Simulation summary

When tetragonal ScMn$_4$Al$_8$ [I4/mmm, tetragonal] (+0.5% uniaxial deformation along [100]) is calculated with WC, the density of states within about 0.4 eV of the Fermi level is 0.667 states/eV per atom.

When D019 Ti$_3$Ga ((0001)-plane biaxial strain: -1.5%) is calculated with r2SCAN, the volume is 16 Å³ per atom. In experiments on unstrained Ti3Ga (P63/mmc), the volume is 16.54 Å³/atom (diffraction).

We ran r2SCAN on rhombohedral LiCoOSe [R3m, rhombohedral] (pressure: 4.5 GPa) (remark: doubtful) and found that its hole mass (harmonic mean over directions) is 3.228 m_e.

When orthorhombic SnGeO$_4$ [Cmmm, orthorhombic] is calculated with r2SCAN (remark: without LO-TO splitting), the highest zone-center phonon frequency is 808 cm⁻¹.

When cubic AuAg$_2$Cd [Fm$\bar{3}$m, cubic] is calculated with PBEsol, the density is 12.51 g/cm³, the mean distance to the nearest neighbour is 2.829 Å, the lattice constant a is 6.533 Å and the mean distance from the Au site to its 8 nearest neighbours is 2.829 Å.

When an ultrathin sheet of ZrTiSn$_2$S$_8$ is calculated with r2SCAN, the electron affinity is 5.7 eV.

We ran PBEsol on wurtzite indium(III) arsenide [P6$_3$mc, hexagonal] and found that its volume is 28 Å³ per atom. Measurements on InAs (F-43m) find a volume of 27.79 Å³/atom (diffraction).

We ran MACE-MPA-0 (machine-learned potential) on monoclinic CuSbTe$_2$O$_8$ [Pm, monoclinic] and found that its formation energy is -1.0 eV per atom.

We ran revPBE on tetragonal PbSnTi$_2$O$_6$ [P4/mmm, tetragonal] (lattice fixed to that of PbSnZr$_2$O$_6$) and found that its theoretical band gap is 1.5 eV.

We ran r2SCAN on tetragonal Ba$_4$PbSn$_5$O$_{15}$ [P4/mmm, tetragonal] (shear strain of +2.25% between the [100] and [001] directions) and found that its energy relative to the unstrained cell is 2.224 meV/atom and its shear stress is 2.232 GPa.

When LiNbO3-type lithium tantalate is calculated with GW (G₀W₀@PBE), the theoretical band gap is 5.4 eV. Experiment gives LiTaO3 (R3c) a band gap of 4.6 eV.

We ran LDA on monoclinic In$_4$S$_5$Se [C2, monoclinic] (-0.5% uniaxial deformation along [100]) and found that its theoretical band gap is 0.2 eV.

We ran PBE+D3(BJ) on trigonal Hf$_3$Ta$_2$S$_6$Se$_4$ [P3m1, trigonal] ((0001) in-plane biaxial strain of +2.4%, no out-of-plane cell relaxation) and found that its mean distance to the nearest neighbour is 2.564 Å, its shortest distance from S to its first shell of neighbours is 2.515 Å and its longest distance from S to its first shell of neighbours is 2.534 Å.

When rhombohedral BaNiSe$_2$ [R$\bar{3}$m, rhombohedral] ((0001)-plane biaxial strain: +2%) is calculated with SevenNet-l3i5 (machine-learned potential), the energy relative to the unstrained cell is 4.210 meV/atom and the mean in-plane stress, positive in tension is 1.340 GPa.

We ran PBE on orthorhombic Mo$_5$Cr$_2$ [Fmmm, orthorhombic] ((001)-plane biaxial strain: +2%) and found that its density of states within about 0.2 eV of the Fermi level is 0.752 states/eV per atom.

When tetragonal Mg$_3$ZnO$_4$ [P4/mmm, tetragonal] is calculated with PBEsol, the transverse speed of sound in a polycrystal is 4.961 km/s and the elastic Debye temperature is 773.8 K.

When In2GaAlO6 [Cm] (-3.6% biaxial strain in the (100) plane, other dimensions held) is calculated with LDA (remark: doubtful), the hole mass (harmonic mean over directions) is 1.587 m_e.

We ran PBE on cubic titanium [Fm$\bar{3}$m, cubic] and found that its density of states at the Fermi level is 1.650 states/eV per atom and its mean Fermi velocity is 3.583 10⁵ m/s.

We ran r2SCAN on orthorhombic HfZrTi$_2$O$_8$ [C222, orthorhombic] (-1.5% uniaxial deformation along [010]) and found that its energy relative to the unstrained cell is 1.348 meV/atom and its uniaxial stress, positive in tension is -2.066 GPa.

We ran r2SCAN+rVV10 on trigonal WMo$_3$S$_7$Se [P3m1, trigonal] and found that its mean electron effective mass is 0.64 electron masses.

We ran PBE on orthorhombic strontium titanium oxide [Imma, orthorhombic] ((001)-plane biaxial strain: -0.8%) (remark: without LO-TO splitting) and found that its highest zone-center phonon frequency is 800 cm⁻¹. Measurements on unstrained SrTiO3 (cubic perovskite, Pm-3m) find a highest zone-centre phonon of 544 cm⁻¹ (single crystal, 300 K, infrared ellipsometry).

We ran HSEsol on BaTiO3 [Pm-3m] (on the lattice of PbTiO3) and found that its theoretical smallest direct gap is 3.187 eV. As measured, unstrained BaTiO3 (Pm-3m) has a band gap of 3.41 eV (thermal gap from high-temperature equilibrium conductivity (above 600 C), conductivity minimum vs PO2).

We ran MACE-MPA-0 (machine-learned potential) on SnPb3Se4 [Pm-3m] and found that its lowest optical phonon at the zone centre (negative if imaginary) is -67.75 cm⁻¹.

We ran PBEsol on L12 TiZn$_3$ and found that its density is 7.077 g/cm³, its mean distance to the nearest neighbour is 2.725 Å, its lattice constant a is 3.854 Å and its mean distance from the Ti site to its 12 nearest neighbours is 2.725 Å. In the lab, TiZn3 (Pm-3m) shows a = 3.94 Å (cubic).

When orthorhombic SiGe [Ama2, orthorhombic] is calculated with LDA, the lowest optical phonon at the zone centre (negative if imaginary) is 65.43 cm⁻¹.

When tetragonal IrCoNi$_2$Si$_8$ [P4mm, tetragonal] is calculated with PET-OMat-S (machine-learned potential), the bulk modulus is 154 GPa.

We ran HSE06 on monoclinic Al$_4$PAs$_2$Sb [Pm, monoclinic] (+0.8% uniaxial deformation along [001]) and found that its theoretical smallest direct gap is 1.427 eV.

We ran PBEsol on D022-TiGa3 [I4/mmm] (-1% uniaxial strain along [110]) and found that its theoretical band gap is 0.0 eV. In the lab, unstrained TiGa3 (tetragonal, I4/mmm) shows a band gap of 0 eV (a metal, no gap).

We ran PBEsol on orthorhombic MgZnO$_2$ [Pmc2$_1$, orthorhombic] and found that its shear modulus (Hill average) is 42.69 GPa, its Young's modulus (Hill average) is 115.7 GPa, its Poisson's ratio (Hill average) is 0.355, its longitudinal speed of sound in a polycrystal is 6.673 km/s and its transverse speed of sound in a polycrystal is 3.165 km/s.

We ran optB88-vdW on KHgCl3 [Pm-3m] and found that its shear modulus (Hill average) is 11.43 GPa, its Young's modulus (Hill average) is 30.81 GPa, its elastic constant C11 is 62.64 GPa, its elastic constant C12 is 19.25 GPa, its elastic constant C44 is 7.22 GPa and its Poisson's ratio (Hill average) is 0.348.

When MoFe2B4 [Immm] is calculated with WC, the density of states within about 0.2 eV of the Fermi level is 0.549 states/eV per atom, the spin polarisation near the Fermi level is -64.45 % and the largest spin moment on one atom is 0.744 μB.

When orthorhombic copper(II) selenate [Cmcm, orthorhombic] is calculated with PBEsol, the volume is 12 Å³ per atom.